First-principles data

Task: estimate the DFT (PBEsol) result for Ba2CuAuO4 (P4/mmm) (ε_biax = -3% in the (100) plane, all other strains zero) (remark: without LO-TO splitting).
Answer: maximum zone-center phonon frequency (no LO-TO splitting) 684 cm-1

Task: estimate the hybrid DFT (HSE06) result for cubic calcium metasilicate perovskite (Pm-3m) ((110) biaxial strain, ε = +4.5%).
Answer: calculated VBM–CBM gap 4.5 eV

Q: What does DFT (PBEsol) give for NaLiIn2O4 (I-4)?
A: The hole effective mass mh* harmonically averaged over directions is 1.045 m0, the modulus of rigidity (Hill average) is 21.23 GPa, the Young's modulus (Voigt–Reuss–Hill average) is 57.61 GPa, the maximum zone-centre vibrational frequency of the computational cell is 595.2 cm-1, the Poisson's ratio from the Hill-averaged bulk and shear moduli is 0.356 and the longitudinal sound velocity vl (polycrystalline) is 4.509 km s⁻¹.

Q: What does AM05 give for rhombohedral lanthanum gallate ((0001) biaxial strain, ε = +3.6%)?
A: The mean atomic volume is 12 A^3/atom.
Measurements on unstrained LaGaO3 (R-3c) find a volume of 11.91 Å³/atom (diffraction).

Q: What does DFT (r2SCAN) give for BAs (P63/mmc)?
A: The ΔHf is 1.0 eV per atom.

Q: What does r²SCAN0 give for Na2GaAlO4 (I-4)?
A: The calculated lowest direct bandgap is 6.517 eV.

Task: estimate the TM result for Ir2CuAl (P4mm).
Answer: ΔHf -0.2 eV per atom

Task: estimate the DFT (r2SCAN) result for FeCo2AlC (P4/mmm) ((100) biaxial strain, ε = +1%).
Answer: wavenumber of the lowest-lying optical phonon at the Brillouin zone centre (negative if imaginary) 97.38 cm-1

Task: estimate the PET-OMat-S+D3(BJ) (machine-learned potential) result for BaCdPH (P63mc).
Answer: modulus of rigidity (Hill average) 30.60 GPa, Young's modulus (Voigt–Reuss–Hill average) 75.57 GPa, elastic constant C11 91.03 GPa, elastic constant C12 33.94 GPa, elastic constant C13 27.37 GPa and elastic constant C33 72.11 GPa

Q: What does PBEsol+DMFT give for NbSi2C3 (P63mc)?
A: The maximum dynamically screened moment of a d shell in the paramagnetic state is 0.129 Bohr magnetons, the maximum equal-time d-shell moment is 1.628 Bohr magnetons and the quasiparticle mass renormalization is 1.066.

Task: estimate the DFT (r2SCAN) result for NiCuAl (Cmcm).
Answer: mean atomic volume 12 A^3/atom

Q: What does DFT (PBEsol) give for In4NAs3 (P3m1) (at 6 gigapascals)?
A: The mean atomic volume is 23 A^3/atom.

Q: What does DFT (r2SCAN) give for La3YPd4O10 (Pm)?
A: The mean atomic volume is 14 A^3/atom.

Task: estimate the PET-OMAD-S (machine-learned potential) result for zircon-type scandium vanadate (I41/amd).
Answer: K0 152 GPa
In the lab, ScVO4 (I41/amd) shows a bulk modulus of 178 GPa (zircon, 300 K, high-pressure powder XRD).

Q: What does DFT (r2SCAN) give for dimanganese arsenide (P4/nmm)?
A: The a-axis lattice constant is 3.796 Å, the c is 6.526 Å, the mass density is 6.527 g/cm3 and the average nearest-neighbor distance is 2.582 Å.
In experiments on Mn2As (P4/nmm), a = 3.78, c = 6.28 Å (tetragonal Cu2Sb-type).

Q: What does DFT (PBEsol) give for SrCaSe4 (P2/c)?
A: The ΔHf is -1.3 eV per atom.

Q: What does PET-OMat-S (machine-learned potential) give for Ti2WRu (Fm-3m)?
A: The K0 is 190 GPa.

Q: What does hybrid DFT (HSE06) give for Sb2GeTe4 (C2/m)?
A: The calculated VBM–CBM gap is 0.0 eV.

Task: estimate the hybrid DFT (HSE06) result for YPt2Ag (I4/mmm) (remark: doubtful: it includes the strain energy of another functional's geometry).
Answer: ΔHf -0.9 eV per atom

Task: estimate the PBEsol+DMFT result for WV3S8 (P-6m2) (lattice fixed to that of WMo3S8).
Answer: maximum dynamically screened moment of a d shell in the paramagnetic state 0.477 Bohr magnetons, maximum equal-time d-shell moment 1.808 Bohr magnetons and quasiparticle mass renormalization 1.473

Task: estimate the optB88-vdW+U result for CdMnTe2 (Pmm2) (remark: not the ground state).
Answer: maximum local spin moment 4.607 Bohr magnetons

Task: estimate the hybrid DFT (HSE06) result for NaScMnCl6 (P312).
Answer: ΔHf -2.0 eV per atom

Q: What does rVV10 give for Si3GeS8 (P1)?
A: The mean atomic volume is 24 A^3/atom.

Q: What does DFT (r2SCAN) give for Y2Sc2AlN5 (Immm)?
A: The ΔHf is -1.8 eV per atom.

Task: estimate the SCAN+rVV10 result for Sb4O4SeS (Pm).
Answer: calculated VBM–CBM gap 2.0 eV

Task: estimate the DFT (PBEsol) result for LiCdP (P63mc).
Answer: K0 58 GPa

Q: What does DFT (PBEsol) give for potassium metatitanate (Imm2) (remark: doubtful)?
A: The conduction-band effective mass is 2.56 m0.

Task: estimate the DFT (PBEsol) result for Sr2PdAgN (P4/mmm).
Answer: elastic constant C33 195.2 GPa, elastic constant C44 26.15 GPa, intraband plasma frequency ωp (E ∥ ab) 2.544 eV, Drude plasma frequency for light polarized along c 4.242 eV, directionally averaged resistivity–mean free path product 24.77 10⁻¹⁶ Ω m² and in-plane ρ0 × λ (⊥ c) 40.82 10⁻¹⁶ Ω m²

Q: What does DFT (r2SCAN) give for NbZn (P21/m)?
A: The mean atomic volume is 16 A^3/atom.

Task: estimate the HISS result for In3GaP4 (R-3m).
Answer: mean atomic volume 19 A^3/atom

Task: estimate the hybrid DFT (HSE06) result for Zr2V3Ir (R-3m).
Answer: electronic density of states near the Fermi level (within about 0.2 eV) 0.286 states/eV per atom

Q: What does hybrid DFT (HSE06) give for D022 vanadium trialuminide (I4/mmm) (strained +2.25% in shear between [100] and [001])?
A: The wavenumber of the lowest-lying optical phonon at the Brillouin zone centre (negative if imaginary) is 226.5 cm-1.